Computed values

With r2SCAN, we obtain for an iron substitutional on molybdenum (Fe<sub>Mo</sub>) in A15 Mo<sub>3</sub>Pt (1 out of 24) a lattice constant a of 4.976 Å, a mean distance from the doped site to its 14 nearest neighbours of 2.873 Å and a change in volume per atom of -0.495 %.
Calculations on Ag<sub>2</sub>Cu<sub>7</sub> in R-3 with r2SCAN yield a lattice constant a of 4.584 Å, a lattice constant c of 19.07 Å, a density of 9.480 g/cm³, a mean distance to the nearest neighbour of 2.542 Å and a shortest distance between two atoms of 2.490 Å.
With r2SCAN, we obtain for a gallium substitutional on germanium (Ga<sub>Ge</sub>) in wurtzite-stannite copper cadmium germanium sulfide (1 out of 4) a lattice constant a of 7.669 Å, a lattice constant b of 6.555 Å, a lattice constant c of 6.305 Å, a mean distance from the doped site to its 4 nearest neighbours of 2.279 Å and a change in volume per atom of 0.106 %.
With r2SCAN, we obtain for a 2D sheet of LiSnBr<sub>3</sub> a lattice constant a of 4.299 Å, a lattice constant b of 6.713 Å and a height between the outermost atoms of 8.318 Å.
Calculations on La<sub>2</sub>Pt<sub>2</sub>Pd<sub>4</sub>B in I4/mmm with r2SCAN yield a lattice constant a of 6.069 Å and a lattice constant c of 8.571 Å.
Calculations on an antimony substitutional on tellurium (Sb<sub>Te</sub>) (site 3 of 4) in Nb<sub>2</sub>MoSe<sub>2</sub>Te<sub>4</sub> in P3m1 (1 out of 16) with r2SCAN+rVV10 yield a lattice constant a of 3.512 Å, a lattice constant c of 21.47 Å, a mean distance from the doped site to its 3 nearest neighbours of 2.857 Å and a change in volume per atom of -0.838 %.
Calculations on a niobium substitutional on rhenium (Nb<sub>Re</sub>) (site 1 of 2) in MoReS<sub>2</sub>Te<sub>2</sub> in P3m1 (1 out of 6) with r2SCAN+D3(BJ) yield a lattice constant a of 3.341 Å, a lattice constant c of 26.41 Å, a mean distance from the doped site to its 3 nearest neighbours of 2.465 Å and a change in volume per atom of 0.933 %.
Calculations on ordered In<sub>0.5</sub>Ga<sub>0.5</sub>Te in P-3m1 with HSE06+D3 yield a lattice constant a of 4.191 Å, a lattice constant c of 17.70 Å, a density of 5.425 g/cm³, a mean distance to the nearest neighbour of 2.688 Å and a mean spacing of the layers of 8.851 Å.
With r2SCAN, we obtain for Al substituting for W in WP2 in Cmc21 (8.33% Al) a lattice constant a of 3.208 Å, a lattice constant b of 11.19 Å, a lattice constant c of 4.983 Å, a mean distance from the doped site to its 7 nearest neighbours of 2.555 Å and a change in volume per atom of 0.792 %.
With r2SCAN, we obtain for a cadmium substitutional on indium (Cd<sub>In</sub>) (8-fold site) in Y<sub>3</sub>In<sub>4</sub> in R-3 (1 out of 16) a lattice constant a of 14.07 Å, a lattice constant c of 6.394 Å, a mean distance from the doped site to its 8 nearest neighbours of 3.148 Å and a change in volume per atom of -0.250 %.
With r2SCAN, we obtain for In<sub>3</sub>Al<sub>2</sub>NP<sub>4</sub> in Cm a lattice constant a of 6.796 Å, a lattice constant b of 3.923 Å and a lattice constant c of 16.16 Å.
Calculations on Ca<sub>2</sub>YAg in P4mm with r2SCAN yield a lattice constant a of 3.689 Å, a lattice constant c of 9.516 Å, a density of 3.550 g/cm³, a mean distance to the nearest neighbour of 3.267 Å and a shortest distance between two atoms of 3.068 Å.
Calculations on a titanium substitutional on platinum (Ti<sub>Pt</sub>) in L12 Fe<sub>3</sub>Pt in Pm-3m (1 out of 8) with r2SCAN (remark: doubtful) yield a lattice constant a of 3.743 Å, a mean distance from the doped site to its 12 nearest neighbours of 2.657 Å and a change in volume per atom of -0.022 %.
With r2SCAN, we obtain for Hf substituting for Zr in Zr2Ti3VC6 in P4/mmm (1 in 8) a lattice constant a of 3.156 Å, a lattice constant c of 13.23 Å, a mean distance from the doped site to its 6 nearest neighbours of 2.240 Å and a change in volume per atom of -0.243 %.
With r2SCAN, we obtain for Y<sub>6</sub>RhZn in C2/m a lattice constant a of 6.979 Å, a lattice constant b of 6.975 Å and a lattice constant c of 9.713 Å.
With r2SCAN, we obtain for CdZn3S3Te in P3m1 a lattice constant a of 3.978 Å and a lattice constant c of 26.77 Å.
Calculations on TiSnNbS<sub>6</sub> in Cm with r2SCAN+D3(BJ) yield a lattice constant a of 13.11 Å, a lattice constant b of 3.484 Å, a lattice constant c of 8.461 Å and a β of the conventional cell of 105.1 °.
Calculations on Sr<sub>2</sub>Cu in I4/mcm with r2SCAN yield a lattice constant a of 7.690 Å, a lattice constant c of 7.213 Å, a density of 3.718 g/cm³, a mean distance to the nearest neighbour of 3.336 Å and a shortest distance between two atoms of 3.336 Å.
With r2SCAN, we obtain for a carbon substitutional on nitrogen (C<sub>N</sub>) (site 1 of 2) in ordered Ga<sub>2.5</sub>Al<sub>0.5</sub>NAs<sub>2</sub> in Cm (1 out of 6) a lattice constant a of 16.20 Å, a lattice constant b of 3.683 Å, a lattice constant c of 7.575 Å, a mean distance from the doped site to its 4 nearest neighbours of 2.027 Å and a change in volume per atom of -0.004 %.
Calculations on GeSeTe in Pmm2 with r2SCAN+D3(BJ) yield a lattice constant a of 3.703 Å, a lattice constant b of 3.933 Å, a lattice constant c of 5.897 Å, a density of 5.398 g/cm³, a mean distance to the nearest neighbour of 2.472 Å and a mean spacing of the layers of 5.897 Å. As measured, GeSeTe (β) has a density of 5.2 g/cm³ (after shock compression).
With HSE06, we obtain for a scandium substitutional on actinium (Sc<sub>Ac</sub>) in AcHO<sub>2</sub> in P2<sub>1</sub> (1 out of 8) a lattice constant a of 4.388 Å, a lattice constant b of 4.107 Å, a lattice constant c of 6.603 Å, a mean distance from the doped site to its 10 nearest neighbours of 2.672 Å and a change in volume per atom of -3.098 %.
With r2SCAN, we obtain for YNiZnSi2 in I-4m2 a lattice constant a of 3.946 Å and a lattice constant c of 10.06 Å.
Calculations on C2N2H5Cl in Cmc21 with HSE06+D3 yield a lattice constant a of 5.043 Å, a lattice constant b of 9.064 Å, a lattice constant c of 9.758 Å, a density of 1.378 g/cm³, a mean distance to the nearest neighbour of 1.183 Å and a mean spacing of the layers of 4.879 Å.
Calculations on Sc<sub>3</sub>PdAl<sub>3</sub>Si<sub>2</sub> in P31m with r2SCAN yield a lattice constant a of 6.612 Å and a lattice constant c of 4.056 Å.
Calculations on beta-lutetium pyrosilicate with HSE06 yield a lattice constant a of 6.763 Å, a lattice constant b of 8.872 Å and a lattice constant c of 4.732 Å. In experiments on it, a = 6.762, b = 8.835, c = 4.711 Å (293 K, X-ray diffraction, on the paper's own axes).
With r2SCAN, we obtain for a zinc substitutional on indium (Zn<sub>In</sub>) in ordered MgIn<sub>0.5</sub>Ga<sub>0.5</sub> in P4/mmm (Zn doping level: 12.5%) (remark: doubtful: the k-mesh, or the interpolation on it, may be too coarse) a lattice constant a of 3.184 Å, a lattice constant c of 8.034 Å, a mean distance from the doped site to its 12 nearest neighbours of 3.108 Å and a change in volume per atom of -1.329 %.
With r2SCAN, we obtain for a scandium substitutional on zirconium (Sc<sub>Zr</sub>) in ordered Hf<sub>0.5</sub>Zr<sub>0.5</sub>Ir<sub>2</sub>Zn in P4/mmm (1 out of 4) a lattice constant a of 4.437 Å, a lattice constant c of 6.275 Å, a mean distance from the doped site to its 8 nearest neighbours of 2.716 Å and a change in volume per atom of -0.529 %.
Calculations on a niobium substitutional on tantalum (Nb<sub>Ta</sub>) in AlB2-type tantalum diboride (1 out of 8) with r2SCAN yield a lattice constant a of 3.092 Å, a lattice constant c of 3.317 Å, a mean distance from the doped site to its 12 nearest neighbours of 2.440 Å and a change in volume per atom of 0.120 %.
With r2SCAN, we obtain for Ir substituting for Sn in stannite Cu2CdSnSe4 in I-42m (1 in 4) a lattice constant a of 5.837 Å, a lattice constant c of 11.32 Å, a mean distance from the doped site to its 4 nearest neighbours of 2.387 Å and a change in volume per atom of -1.987 %.
Calculations on Al substituting for Ge (6-fold site) in Ca3Mg4Ge4 in C2/m (1 in 12) with r2SCAN yield a lattice constant a of 8.637 Å, a lattice constant b of 14.99 Å, a lattice constant c of 4.496 Å, a mean distance from the doped site to its 6 nearest neighbours of 2.790 Å and a change in volume per atom of 1.047 %.
Calculations on S substituting for O (site 2 of 3) in LiLa2MoO6 in P21/c (1 in 24) with HSE06 yield a lattice constant a of 5.634 Å, a lattice constant b of 5.989 Å, a lattice constant c of 9.696 Å, a mean distance from the doped site to its 2 nearest neighbours of 2.383 Å and a change in volume per atom of 5.220 %.
Calculations on Pb<sub>5</sub>CdSe<sub>3</sub>Te<sub>3</sub> in P3m1 with r2SCAN yield a lattice constant a of 4.434 Å and a lattice constant c of 21.73 Å.